Q: What does hybrid DFT (HSE06) give for Al2Se2Te in I41md (under uniaxial strain of -4.5% in the [100] direction, other dimensions fixed)?
A: The theoretical E_gap is 3.12 eV.

Task: estimate the SOGGA11-X result for ordered HgS0.5Te0.5 in P-4m2 (+2% (001) biaxial strain).
Answer: theoretical E_gap 1.44 eV

Q: What does hybrid DFT (HSE06) give for Nb3MoRu2 in Cmmm (+1.5% biaxial strain in the (001) plane)?
A: The theoretical E_gap is 0.00 eV.

Task: estimate the DFT (LDA) result for WC-type NbN (shear strain of +3% between the [11-20] and [1-100] directions).
Answer: theoretical E_gap 0.00 eV
In the lab, unstrained NbN (Fm-3m) shows a band gap of 0 eV (a metal, no gap).

Q: What does vdW-DF2 give for ordered Sc0.25Al0.75N in P3m1 (-1% (0001) biaxial strain)?
A: The theoretical E_gap is 2.91 eV.

Q: What does hybrid DFT (HSE06) give for Ge2SiC in Pmm2 (+1.5% (001) biaxial strain)?
A: The theoretical E_gap is 0.00 eV.

Q: What does DFT (r2SCAN) give for CaNiGa2 in Cmcm?
A: The theoretical E_gap is 0.00 eV.

Task: estimate the hybrid DFT (HSE06) result for MgZnSSe in Pmm2.
Answer: theoretical E_gap 3.15 eV

Task: estimate the DFT (r2SCAN) result for Cs3Bi3SeS5 in Cm.
Answer: theoretical E_gap 1.46 eV

Task: estimate the hybrid DFT (HSE06) result for Sr4Au4As3P in Imm2 (-1.5% (001) biaxial strain).
Answer: theoretical E_gap 0.68 eV

Task: estimate the PBEsol+D3(BJ) result for BaBi2O4 in C2/m (-1.2% (100) biaxial strain).
Answer: theoretical E_gap 2.64 eV

Task: estimate the hybrid DFT (HSE06) result for RhPt in P4/mmm.
Answer: theoretical E_gap 0.00 eV